Q: What does PW91 give for HfSiSe4 (P-4m2, tetragonal)?
A: The volume is 23.3 Å³ per atom.

Task: estimate the r2SCAN result for D019 Ti3Ga (P63/mmc) (-1.5% biaxial strain in the (0001) plane).
Answer: volume 15.8 Å³ per atom
As measured, unstrained Ti3Ga (P63/mmc) has a volume of 16.54 Å³/atom (diffraction).

Task: estimate the PBE result for Si3C5 (P-43m, cubic) (-1.5% biaxial strain in the (001) plane).
Answer: volume 9.1 Å³ per atom

Task: estimate the r2SCAN result for MgCd3Cu2O6 (P3m1, trigonal) (+1.6% biaxial strain in the (0001) plane).
Answer: volume 13.8 Å³ per atom